When CsRbPdBr5Cl in Imm2 is calculated with DFT-r2SCAN, the formation energy is -1.31 eV/atom. We ran PBE+U on CoK<sub>5</sub>O<sub>4</sub> in Pmn2<sub>1</sub>, No. 31 and found that its formation energy is -1.45 eV/atom. We ran WC on GaSi in I-4m2, No. 119 and found that its formation energy is 0.22 eV/atom. When Al<sub>4</sub>AsP<sub>2</sub>Sb in Pm, No. 6 is calculated with DFT-r2SCAN, the formation energy is -0.53 eV/atom. We ran LAK on GeSiTaTi in Pm, No. 6 and found that its formation energy is -0.39 eV/atom. When trigonal GST-147 is calculated with MS2 (remark: doubtful: it includes the strain energy of another functional's geometry), the formation energy is -0.10 eV/atom. In the lab, it shows a formation enthalpy of -135.32 kJ/mol (layered tetradymite-like, 298 K, silver-saturated, extrapolated from 455-505 K, EMF of galvanic cells). When sodium silicide in Pm-3m, No. 221 is calculated with DFT-PBE, the formation energy is 0.46 eV/atom. We ran DFT-PBEsol on BaLaO<sub>4</sub>Sc in I4mm, No. 107 and found that its formation energy is -3.30 eV/atom. We ran SevenNet-0 (machine-learned potential) on stannic oxide in P6<sub>3</sub>22, No. 182 and found that its formation energy is -1.31 eV/atom. Measurements on SnO2 (rutile, P42/mnm) find a formation enthalpy of -138.8 kcal/mol. We ran SevenNet-0 (machine-learned potential) on α-MnAs in P63/mmc and found that its formation energy is -0.24 eV/atom. Measurements on it find a formation enthalpy of -59.9 kJ/mol (powder). We ran DFT-PBE on B<sub>4</sub>C<sub>4</sub>MgPb in P2/m, No. 10 and found that its formation energy is 0.07 eV/atom. We ran vdW-DF-C09 on CGe<sub>3</sub> in P3m1, No. 156 and found that its formation energy is 0.60 eV/atom.